- Mo4Al3 in Fmmm, orthorhombic: HSE06 cell volume per atom 15 Å^3/atom
- VFe2C in Pna21, -2.25% uniaxial strain along [100]: PBEsol cell volume per atom 9 Å^3/atom
- BaPbMnO4 in I4mm, tetragonal: PBEsol (remark: doubtful: it relaxed to a cell whose proportions differ from the given one's by over 8%) formation enthalpy -2.0 eV per atom
- Ca2LuPt7P3 in I-4m2: vdW-DF-cx mean density of states in a window of roughly ±0.4 eV centred on EF 0.313 states/eV per atom
- Ag2B2S3Se in C2, monoclinic, C2 chemical order, 54% hetero-pairs: HSE06 cell volume per atom 17 Å^3/atom
- Bi2S2Se in Pnnm: PBEsol (remark: doubtful) CBM effective mass 0.16 m₀
- BAl4P4As in R3m, rhombohedral: PET-OMat-S (machine-learned potential) arithmetic mean of the Voigt and Reuss shear moduli 46.26 GPa, Young's modulus E in the Hill approximation 117.4 GPa, elastic constant C11 143.2 GPa, elastic constant C12 52.71 GPa, elastic constant C13 46.58 GPa, elastic constant C33 189.2 GPa
- Sc5Pt4Sn in P4/mmm, tetragonal: r2SCAN mean density of states in a window of roughly ±0.2 eV centred on EF 0.561 states/eV per atom
- PdSiS in Pca2_1, orthorhombic: PBEsol incompressibility 138 GPa
- BaCuSO6 in P312, trigonal: PBEsol calculated energy gap 0.0 eV
- HgAsSb in P3m1, trigonal, +2% equibiaxial strain in (0001): HSE06 cell volume per atom 28 Å^3/atom
- ZrSn2S6 in P-3m1, trigonal: HSE06+D3(BJ) calculated energy gap 1.9 eV
- CaLa2O4 in Cmcm: PBEsol calculated direct band gap 2.662 eV
- LiPtPd2 in P4/mmm, tetragonal, with the lattice vectors of MgPtPd2: HSE06 mean density of states in a window of roughly ±0.2 eV centred on EF 0.659 states/eV per atom, avg. Fermi velocity vF 4.238 10⁵ m/s, arithmetic mean of the Voigt and Reuss shear moduli 37.24 GPa, Young's modulus E in the Hill approximation 99.39 GPa, elastic constant C11 132.6 GPa, elastic constant C12 65.79 GPa
- Pb2ZnS2Se in Cmc2_1, orthorhombic, -1.5% equibiaxial strain in (001): evGW0@PBEsol calculated direct band gap 2.091 eV
- K2MgCl2I2 in I4/mmm, tetragonal: r2SCAN harmonic mean of the directional hole effective masses 1.139 m₀, median optical transition energy E_med 8.632 eV
- Li2AlGaSe2Te2 in P1, triclinic: revPBE0 calculated energy gap 2.2 eV
- tetragonal perovskite SrZrO3, external pressure of 12 GPa: GLLB-SC calculated direct band gap 7.028 eV
- MoOBr4 in I4, tetragonal: optPBE-vdW formation enthalpy -1.1 eV per atom
- Cu2Sb-type MnAlGe, -1.5% equibiaxial strain in (001): SevenNet-l3i5 (machine-learned potential) strain energy Es 4.578 meV atom⁻¹, ⟨σ∥⟩ (tension positive) -3.327 GPa
- Y3GeN in Pm-3m: HSE06 mean density of states in a window of roughly ±0.2 eV centred on EF 0.449 states/eV per atom
- W2MnPtNi2 in P4mm: PBEsol (remark: not the ground state) net magnetization 0.4 μ_B/atom
- Hg7Se5Te2 in R3m, rhombohedral: MACE-MPA-0 (machine-learned potential) (remark: without LO-TO splitting) highest Γ-point phonon frequency 157 cm-1
- Li2CN2 in I4/mmm, +1% biaxial strain in the (001) plane, other dimensions held: optB88-vdW CBM effective mass 0.84 m₀
- cubic Na3SbSe4, external pressure of 4.5 GPa: PBEsol (remark: without LO-TO splitting) highest Γ-point phonon frequency 261 cm-1
- Fr3RbCu4 in Pmmm, orthorhombic, -1% equibiaxial strain in (001): HSE06 cell volume per atom 43 Å^3/atom
- YPd4Cu2Si in R-3m, -1.5% biaxial strain in the (0001) plane: PET-OMat-S (machine-learned potential) strain energy Es 4.028 meV atom⁻¹, ⟨σ∥⟩ (tension positive) -2.635 GPa
- YNiAl2 in Cmcm, orthorhombic: LDA mean density of states in a window of roughly ±0.2 eV centred on EF 0.473 states/eV per atom
- CrO in P4_2/mmc, tetragonal, -1.6% equibiaxial strain in (001): PBEsol+SOC highest spin magnetic moment among all atomic sites 2.966 Bohr magnetons, largest magnitude of the atomic orbital moment μL 0.014 Bohr magnetons
- Li4SnS4 in I-42m, tetragonal: LDA cell volume per atom 20 Å^3/atom
- Hf3STe5 in P3m1, trigonal: r2SCAN+D3(BJ) cell volume per atom 29 Å^3/atom
- C14H4S12 in P-1, triclinic, external pressure of 6 GPa: rVV10 cell volume per atom 12 Å^3/atom; vs lab value: C14H4S12 (P-1) at ambient pressure: volume = 15.67 Å³/atom (292 K, diffraction)